{"compound": "tetragonal MgAg2SiTe4", "space_group": "#121", "system": "-3% biaxial strain in (100), no Poisson relaxation", "method": "SCAN", "calculated E_g^dir [eV]": 0.975}
{"compound": "BaCrNiAs2", "space_group": "I-4m2", "system": "at 12 GPa", "method": "HSE06", "remark": "doubtful", "calculated band gap [eV]": 0.0}
{"compound": "trigonal HfSSe", "space_group": "#164", "method": "r²SCAN+rVV10", "heat of formation [eV atom⁻¹]": -1.7}
{"compound": "B20 NiSi", "space_group": "#198", "experiment": "NiSi (Pnma): volume = 12.10 Å³/atom (diffraction)", "method": "LDA", "volume per atom [Å^3/atom]": 11}
{"compound": "zinc-blende BeO", "system": "ε_biax = +1% in the (110) plane", "experiment": "unstrained BeO (P63mc): volume = 6.90 Å³/atom (diffraction)", "method": "SevenNet-0 (machine-learned potential)", "volume per atom [Å^3/atom]": 7}
{"compound": "Ru2CuPtO8", "space_group": "Immm", "system": "-1% biaxial strain in the (100) plane", "method": "LDA", "density of states N(E) averaged over approximately E_F ± 0.4 eV [states/eV per atom]": 0.630}
{"compound": "orthorhombic AgAlB4", "space_group": "#71", "method": "PBEsol", "volume per atom [Å^3/atom]": 9}
{"compound": "CsRb3S2", "space_group": "P-4m2", "method": "SevenNet-l3i5 (machine-learned potential)", "bulk modulus K [GPa]": 14}
{"compound": "monoclinic In2O3", "space_group": "#12", "method": "r2SCAN", "highest zone-center phonon frequency of the computed cell [1/cm]": 643.6}
{"compound": "LaYCu2", "space_group": "P4/mmm", "method": "HISS+SOC", "density of states N(E) averaged over approximately E_F ± 0.2 eV [states/eV per atom]": 0.553}
{"compound": "Sc4RuIr3", "space_group": "I4/mmm", "method": "PBEsol", "remark": "without LO-TO splitting", "top zone-centre optical mode [1/cm]": 351}
{"compound": "tetragonal MoPtAl2", "space_group": "#123", "method": "optB88-vdW", "calculated band gap [eV]": 0.0}
{"compound": "tetragonal NaInBr4", "space_group": "#82", "method": "HISS+SOC", "calculated band gap [eV]": 4.8}
{"compound": "tetragonal Ba2InO3F", "space_group": "#129", "system": "ε_biax = -2% in the (001) plane", "method": "DD-PBE0", "calculated E_g^dir [eV]": 5.680}
{"compound": "orthorhombic BaSrIr4Ge4", "space_group": "#65", "method": "PBEsol", "bulk modulus K [GPa]": 94}
{"compound": "D022 VNi3", "space_group": "I4/mmm", "system": "+1.5% biaxial strain in the (001) plane, other dimensions held", "method": "r²SCAN+rVV10", "density of states N(E) averaged over approximately E_F ± 0.2 eV [states/eV per atom]": 0.627, "average v_F [10⁵ m/s]": 2.840, "total energy per atom referenced to zero strain [meV/atom]": 7.778, "average of the two in-plane principal stresses (tension taken as positive) [GPa]": 7.592}
{"compound": "Heusler Co2MnGa", "space_group": "Fm-3m", "system": "+1.6% uniaxial strain along [110], other dimensions held", "experiment": "unstrained Co2MnGa (L21, Fm-3m): ordered moment = 3 μB (for Mn)", "method": "PBEsol", "density of states N(E) averaged over approximately E_F ± 0.2 eV [states/eV per atom]": 0.579, "average v_F [10⁵ m/s]": 1.883, "spin polarisation in the vicinity of the Fermi level [%]": 72.51, "maximum site-projected spin moment [Bohr magnetons]": 2.668, "total energy per atom referenced to zero strain [meV/atom]": 3.429, "applied uniaxial stress (σ > 0 for tension) [GPa]": 5.959}
{"compound": "cubic WSe3", "space_group": "#204", "method": "r2SCAN", "volume per atom [Å^3/atom]": 22}
{"compound": "rhombohedral B4PAs2Sb", "space_group": "#160", "system": "ε_biax = +1% in the (11-20) plane", "method": "r2SCAN", "total energy per atom referenced to zero strain [meV/atom]": 3.045, "average of the two in-plane principal stresses (tension taken as positive) [GPa]": 3.362}
{"compound": "Fe2RuAl3", "space_group": "P4/mmm", "method": "WC", "density of states N(E) averaged over approximately E_F ± 0.2 eV [states/eV per atom]": 0.934, "spin polarisation in the vicinity of the Fermi level [%]": -50.15, "maximum site-projected spin moment [Bohr magnetons]": 0.761}
{"compound": "Li2MgSiSe3S", "space_group": "P1", "method": "r2SCAN", "volume per atom [Å^3/atom]": 23}
{"compound": "rhombohedral Ag3TiF7", "space_group": "#160", "system": "under uniaxial strain of -2% in the [11-20] direction", "method": "HSE12s", "calculated band gap [eV]": 3.8}
{"compound": "trigonal ordered Ge0.75Si0.25", "space_group": "#156", "system": "ε_biax = +1% in the (0001) plane", "method": "PBEsol", "volume per atom [Å^3/atom]": 22}
{"compound": "tetragonal KAgSe", "space_group": "#129", "method": "LDA (VWN)", "calculated band gap [eV]": 0.2}
{"compound": "rhombohedral V2InN", "space_group": "#166", "method": "rVV10", "volume per atom [Å^3/atom]": 14}
{"compound": "cubic Gd3GaO", "space_group": "#221", "method": "MACE-MPA-0 (machine-learned potential)", "remark": "not the ground state", "volume per atom [Å^3/atom]": 22}
{"compound": "hexagonal Y3PdAl5", "space_group": "#189", "method": "r2SCAN", "volume per atom [Å^3/atom]": 21}
{"compound": "tetragonal Mg4PtCu", "space_group": "#97", "method": "PET-OMat-S (machine-learned potential)", "lowest zone-centre optic mode frequency (negative when imaginary) [1/cm]": 118.4}
{"compound": "tetragonal Zr2Ag3", "space_group": "#129", "system": "ε_biax = +2% in the (100) plane", "method": "HSE06", "volume per atom [Å^3/atom]": 20}
{"compound": "cubic Al4PN3", "space_group": "#215", "method": "PBEsol", "bulk modulus K [GPa]": 155}
{"compound": "trigonal Te4As3PI4", "space_group": "#156", "method": "LDA", "calculated E_g^dir [eV]": 0.939}
{"compound": "rhombohedral Na2LiInCl6", "space_group": "#146", "method": "r2SCAN", "static dielectric constant": 6}